Computed values

HSE06 gives a (001) slab of FeCo2 [C2/m] (11.9 Å film) a net magnetic moment of 2.31 μB/atom.

optB88-vdW predicts that a neutral vacancy on the tantalum sublattice (next to 5 Si, 6 Ta and 4 V) in Ta5V5Si6 [Amm2] (32-atom cell) has a density of states within about 0.4 eV of the Fermi level of 0.676 states/eV per atom.

PBEsol predicts that Ti2PtNi2 [P4/mbm] has a bulk modulus of 205 GPa.

GW (G₀W₀@r2SCAN) predicts that a neutral oxygen interstitial in KSO4 [P-1] (24-atom cell) has a calculated widest gap near the Fermi level of 8.369 eV and a calculated gap between filled and empty levels of 8.369 eV.

LDA predicts that an isolated sheet of IrNiSe4 [C2/m] (3 layers) has a work function of 5.47 eV.

PET-OMAD-S (machine-learned potential) gives an isolated sheet of W2ReS4Se2 [Cm] (1 layer) (remark: doubtful: it includes the strain energy of another functional's geometry) a formation energy of -0.62 eV/atom.

PBEsol gives a (100) slab of Ta5Co [C2/m] (19.2 Å film) a surface energy of 3.18 J/m2.

HSE06 gives GdZn2Al2 [Fmmm] a calculated band gap of 0.00 eV.

r2SCAN+SOC predicts that a (101) slab of RbAuS2 [P4/mbm] (14.5 Å film) has a surface energy of 0.69 J/m2.

HSE06 predicts that the (10-10) surface of RbVBr3 [P63/mmc] (6.3 Å film) has a largest spin moment on one atom of 2.676 μB.

TM predicts that an isolated sheet of ZrVSe4 [P2/m] (2 layers) has a density of states within about 0.2 eV of the Fermi level of 0.378 states/eV per atom, a spin polarisation near the Fermi level of 74.08 % and a largest spin moment on one atom of 1.300 μB.

LDA gives an isolated sheet of ordered GeS0.5Se0.5 [Pmc2_1] (4 layers) a calculated smallest direct gap of 0.860 eV. Measurements on bulk GeS0.5Se0.5 (alloy, Pnma) find a smallest direct gap of 1.38 eV (polarised absorption and photoreflectance).

vdW-DF-C09 predicts that a neutral vacancy on the germanium sublattice (site 4 of 4) in ordered GeS0.25Se0.75 [Pc] (32-atom cell, from the pure elements) (remark: doubtful: it includes the strain energy of another functional's geometry) has a formation energy of 1.63 eV.

PBEsol+SOC gives a (101) slab of PuIn [P4/mmm] (10.5 Å film) (remark: doubtful: the cells may be in different spin or electronic states, so their differences needn't come from the stated change) a largest spin moment on one atom of 5.200 μB and a largest orbital moment on one atom, in size of 2.328 μB.

PBEsol predicts that neutral antisite ruthenium on the uranium sublattice in U3Ru2NiAl3 [P31m] (27-atom cell) has a mean outward shift of the defect site's first shell of neighbours of -0.036 Å and a largest shift of a host atom of 0.776 Å.

LDA predicts that a (010) slab of TiNi2CuAl2 [Amm2] (6.3 Å film) has a work function of 4.63 eV.

LDA predicts that a (111) film of AuGa2 (about 10 Å thick, with Sb for the outermost Ga) has a density of states within about 0.2 eV of the Fermi level of 0.337 states/eV per atom.

r2SCAN gives the (10-10) surface of Sc3NiAl5 [P-62m] (11.6 Å film) a density of states within about 0.2 eV of the Fermi level of 0.633 states/eV per atom.

r2SCAN+SOC gives substitutional zirconium on the yttrium site (next to 2 C and 1 N) in Y8C3NSe4 [R-3m] (3.12% Zr) a density of states within about 0.4 eV of the Fermi level of 0.194 states/eV per atom.

SevenNet-l3i5 (machine-learned potential) gives Sc6ZnBi2 [P-62m] a bulk modulus of 59 GPa.

PBEsol predicts that a (100) slab of CaAg2Ga2 [P4/nmm] (4.3 Å film) has a work function of 3.98 eV.

r2SCAN predicts that substitutional carbon on the nitrogen site (site 1 of 7) in Hf3Ti4N7 [I4mm] (7.14% C) has a lattice constant a of 3.105 Å, a lattice constant c of 30.72 Å, a mean distance from the doped site to its 6 nearest neighbours of 2.140 Å and a change in volume per atom of 0.451 %.

r2SCAN predicts that a neutral vacancy on the nitrogen sublattice (next to 3 Hf and 3 Sc) in Sc4HfN4 [R-3m] (36-atom cell) has a mean outward shift of the defect site's first shell of neighbours of 0.055 Å and a largest shift of a host atom of 0.061 Å.

HISS predicts that a neutral vacancy on the oxygen sublattice (next to 2 Fe) in Ba3Fe2PbO9 [P-3m1] (30-atom cell) has a net spin moment of the cell of 18 μB and a largest spin moment on one atom of 3.958 μB.